{"compound": "iridium monosilicide (IrSi)", "space_group": "Pm3̄m", "method": "PET-OMAD-S (machine-learned potential)", "formation energy [eV per atom]": -0.37, "observed": "IrSi (Pnma): formation enthalpy = -128.8 kJ/mol (powder, high-temperature direct synthesis calorimetry)"}
{"compound": "HfZrRe₂Si₂", "space_group": "Pm", "method": "r²SCAN", "remark": "doubtful: it includes the strain energy of another functional's geometry", "formation energy [eV per atom]": -0.85}
{"compound": "BaSrHfSnO₆", "space_group": "I4̄", "method": "GGA-PBEsol", "remark": "doubtful: it includes the strain energy of another functional's geometry", "formation energy [eV per atom]": -2.86}
{"compound": "D022 titanium trialuminide", "method": "GGA-PBEsol", "formation energy [eV per atom]": -0.41, "observed": "formation enthalpy = -149.6 kJ/mol, or -0.38763 eV/atom (from fcc Al and alpha-Ti)"}
{"compound": "Ti3Bi", "space_group": "P63/mmc", "method": "SevenNet-l3i5 (machine-learned potential)", "formation energy [eV per atom]": -0.13}
{"compound": "In₂GaAlN₄", "space_group": "P3m1", "method": "LDA", "remark": "doubtful: it includes the strain energy of another functional's geometry", "formation energy [eV per atom]": -0.59}
{"compound": "ordered Al₀.₂₅In₀.₇₅Bi", "space_group": "P4̄3m", "method": "r²SCAN", "remark": "doubtful: it includes the strain energy of another functional's geometry", "formation energy [eV per atom]": -0.05}
{"compound": "Mg₂ZrSnO₆", "space_group": "P4/mmm", "method": "MACE-MPA-0 (machine-learned potential)", "formation energy [eV per atom]": -2.10}
{"compound": "AlInN2", "space_group": "P3m1", "method": "rev-vdW-DF2", "formation energy [eV per atom]": -0.49}
{"compound": "ordered HgS₀.₈₇₅Se₀.₁₂₅", "space_group": "P3m1", "method": "SevenNet-l3i5 (machine-learned potential)", "formation energy [eV per atom]": -0.14}
{"compound": "PdNiGeSi", "space_group": "Pmn2₁", "method": "SevenNet-l3i5 (machine-learned potential)", "formation energy [eV per atom]": -0.43}
{"compound": "AlIn₃SbN₃", "space_group": "R3m", "method": "GGA-PBEsol", "formation energy [eV per atom]": 0.05}
{"compound": "ordered Hg₀.₅Zn₀.₅Se", "space_group": "P3m1", "method": "SevenNet-l3i5 (machine-learned potential)", "formation energy [eV per atom]": -0.42}
{"compound": "PbSnF₂I₂", "space_group": "P4mm", "method": "GGA-PBEsol", "remark": "doubtful: it includes the strain energy of another functional's geometry", "formation energy [eV per atom]": -1.51}
{"compound": "Ta2WMoSe8", "space_group": "P3m1", "method": "GGA-PBE", "remark": "doubtful: it includes the strain energy of another functional's geometry", "formation energy [eV per atom]": -0.68}
{"compound": "GaPSe₃", "space_group": "R3̄", "method": "LDA", "remark": "doubtful: it includes the strain energy of another functional's geometry", "formation energy [eV per atom]": -0.14}
{"compound": "W₂Ag", "space_group": "Cmmm", "method": "GGA-PBE", "formation energy [eV per atom]": 0.56}
{"compound": "LuYTa₂O₈", "space_group": "P2", "method": "GGA-PBEsol", "formation energy [eV per atom]": -3.39}
{"compound": "Ag₃Br₂I", "space_group": "P6̄m2", "method": "MS2", "remark": "doubtful: it includes the strain energy of another functional's geometry", "formation energy [eV per atom]": -0.21}
{"compound": "Rb₃MnF₇", "space_group": "P4/mbm", "method": "PBE+U", "formation energy [eV per atom]": -2.91}
{"compound": "ordered PbS₀.₅Se₀.₅", "space_group": "Imma", "method": "GGA-PBEsol", "formation energy [eV per atom]": -0.54}
{"compound": "PtNi3Zn4", "space_group": "R3", "method": "GGA-PBE", "formation energy [eV per atom]": -0.21}
{"compound": "In2GaPSb2", "space_group": "P3m1", "method": "GGA-PBEsol", "formation energy [eV per atom]": -0.09}
{"compound": "ordered Si₀.₂₅Ge₀.₇₅", "space_group": "P6₃mc", "method": "GGA-PBEsol", "remark": "doubtful: it includes the strain energy of another functional's geometry", "formation energy [eV per atom]": 0.03}